| Formula | Space group | System | Method | Remark | Result | experiment |
|---|---|---|---|---|---|---|
| hexagonal close-packed ruthenium | - | (10-10) facet, 14.0 Å thick | DFT-PBEsol | - | surface energy 3.45 J/m2 | - |
| Li2AgCd | F-43m | (110) surface, 11.4 Å film | DFT-PBEsol | - | surface energy 0.82 J/m2 | - |
| beta-H2NiO2 | - | atomically thin sheet, 1 ML | DFT (LDA) | - | hole mass (harmonic mean over directions) 1.213 m_e; largest spin moment on one atom 1.581 μB | - |
| rock-salt TiN | Fm-3m | B substituting for N, 1 in 16 | AM05 | - | density of states within about 0.4 eV of the Fermi level 0.407 states/eV per atom | - |
| Sr2TiRuO6 | P4/mmm | Sc_Sr, substitution level 1/8 | DFT-PBE | doubtful | density of states within about 0.4 eV of the Fermi level 0.428 states/eV per atom | - |
| TiBrCl | P4/nmm | (100) facet, 6.6 Å thick | DFT (LDA) | - | largest spin moment on one atom 1.412 μB | - |
| Rb3KH2F2 | I4/mmm | neutral F vacancy, 32-atom cell | DFT-PBEsol | - | net spin moment of the cell 1 μB; largest spin moment on one atom 0.016 μB | - |
| Hf2NbN3 | Immm | - | DFT-PBEsol | - | lattice constant a 3.151 Å; lattice constant b 4.439 Å; lattice constant c 9.489 Å; density 12.31 g/cm³; mean distance to the nearest neighbour 2.211 Å; shortest distance between two atoms 2.201 Å | - |
| HfZrCN | R3m | neutral Zr vacancy, 28-atom cell, from the pure elements | revPBE | doubtful: it includes the strain energy of another functional's geometry | formation energy 5.04 eV | - |
| Sr2PH | P3m1 | (11-20) surface, 8.8 Å film | DFT-PBEsol | - | ionization potential 3.29 eV | - |
| HfGeTe4 | Cmc21 | neutral Ge interstitial, 36-atom cell | DFT-PBE | - | calculated gap between filled and empty levels 0.000 eV | - |
| dibarium silicide (Ba2Si) | Fm-3m | (111) facet, 13.9 Å thick | DFT-r2SCAN | - | surface energy 0.34 J/m2 | - |
| In5AlAs2Sb4 | Pm | - | PBE+D3 | - | volume 32.5 Å³/atom | - |
| scandium niobate (ScNbO4) | Pmn2_1 | (100) facet, 10.2 Å thick | DFT-PBE | doubtful: it includes the strain energy of another functional's geometry | surface energy 0.79 J/m2 | - |
| MnPtSe4 | - | atomically thin sheet | WC | - | electron affinity 5.07 eV | - |
| InBP2 | R3m | (11-20) surface, 3.6 Å film | DFT-PBEsol | - | mean distance to the nearest neighbour 2.036 Å; distance between the film's outermost nuclei 2.687 Å; shortest distance between two atoms 1.863 Å | - |
| InAlN2 | R3m | (11-20) facet, 6.6 Å thick | DFT-PBEsol | - | electron affinity 4.32 eV | - |
| Rh3Se8 | R-3 | - | DFT-r2SCAN | - | density of states within about 0.4 eV of the Fermi level 0.278 states/eV per atom | - |
| cubic dititanium carbide | - | (001) facet, 8.6 Å thick | DFT (LDA) | - | surface energy 2.35 J/m2 | - |
| MoGaAs | I4mm | (100) facet, 4.9 Å thick | DFT-PBEsol | - | density of states within about 0.2 eV of the Fermi level 0.565 states/eV per atom | - |
| wurtzite indium phosphide | P6_3mc | - | PET-OMat-S (machine-learned potential) | - | volume 26.4 Å³/atom | InP (F-43m): volume = 25.41 Å³/atom (diffraction) |
| InGaN2 | P-4m2 | v_In^{0}, 32-atom supercell, -0.5% in-plane biaxial strain, (001)-oriented in the ordered crystal's frame | DFT-PBEsol | - | mean outward shift of the defect site's first shell of neighbours 0.115 Å; largest shift of a host atom 0.140 Å | - |
| Na4Br3F | Pm-3m | - | vdW-DF-cx | doubtful: the cell and its end members may not have kept one structure | energy of mixing from NaF and NaBr in the Fm-3m structure 128.2 meV/atom | - |
| Sr6AlGaN6 | P-6 | H_i^{0}, 28-atom simulation cell | DFT-r2SCAN | - | largest shift of a host atom 0.320 Å | - |